First-principles data

- CuHg2AlS4 (copper mercury aluminum sulfide) (I-42m): DFT-r2SCAN E_form -0.59 eV atom⁻¹
- Cd2HgS2Se (Cm): DFT-PBEsol (remark: doubtful: it relaxed to a cell whose proportions differ from the given one's by over 8%) volume 26.0 Å^3/atom
- SnPb3F4Br4 (Cm), -1.6% uniaxial strain parallel to [010]: rVV10 volume 26.7 Å^3/atom
- α-LiAlO2 (R-3m): PET-MAD-S 1.6 (machine-learned potential) lattice thermal conductivity (κ_xx + κ_yy + κ_zz)/3 at 300 K 24.81 W/m·K, lattice contribution to the thermal conductivity normal to the c axis at 300 K 31.62 W/m·K, phonon thermal conductivity along the c-axis at 300 K 11.20 W/m·K, orientation-averaged phonon thermal conductivity at 300 K for isotopically pure material 25.95 W/m·K; vs lab value: LiAlO2 (P41212): thermal conductivity = 13.5 W/(m K) (300 K, experimental value quoted from Ortiz et al.)